Simulation summary

## hcp copper
PBE results
remark: without LO-TO splitting
top zone-centre optical mode: 235 cm⁻¹

## rock-salt vanadium monocarbide, P = 12 GPa
PBEsol results
remark: without LO-TO splitting
top zone-centre optical mode: 606 cm⁻¹

## PtTiSi (Pnma), (010) plane strained biaxially by +1%
PET-MAD-S 1.6 (machine-learned potential) results
remark: without LO-TO splitting
top zone-centre optical mode: 419 cm⁻¹

## ZnMg3O4 (Pm-3m), +2% equibiaxial strain in (001), other strain components zero
LDA results
remark: doubtful; without LO-TO splitting
top zone-centre optical mode: 518 cm⁻¹

## nickel orthotitanate (Fd-3m)
PET-OMat-S (machine-learned potential) results
remark: without LO-TO splitting
top zone-centre optical mode: 741 cm⁻¹

## Hg6Cd2S7Se (Cm)
PET-OMAD-S (machine-learned potential) results
remark: without LO-TO splitting
top zone-centre optical mode: 285 cm⁻¹

## CaNa2H2Cl2 (P4/mmm)
LDA results
remark: without LO-TO splitting
top zone-centre optical mode: 1615 cm⁻¹

## CuCo (Cmmm)
MACE-MPA-0 (machine-learned potential) results
remark: without LO-TO splitting
top zone-centre optical mode: 249 cm⁻¹

## Ga3AsSb2 (I-4m2)
PBEsol results
remark: without LO-TO splitting
top zone-centre optical mode: 235 cm⁻¹

## In2Li (P-3m1)
PBEsol results
remark: without LO-TO splitting
top zone-centre optical mode: 322 cm⁻¹

## monoclinic calcium acetylide-II
PET-OMAD-S+D3(BJ) (machine-learned potential) results
remark: without LO-TO splitting
top zone-centre optical mode: 1871 cm⁻¹
measured: highest zone-centre phonon = 1874 cm⁻¹ (powder, Raman)

## MoSSe (P63mc), +2.4% equibiaxial strain in (0001), other strain components zero
rev-vdW-DF2 results
remark: without LO-TO splitting
top zone-centre optical mode: 416 cm⁻¹
measured: MoSSe (Janus 2H-type monolayer, P3m1): highest zone-centre phonon = 441 cm⁻¹ (monolayer, 298 K, Raman)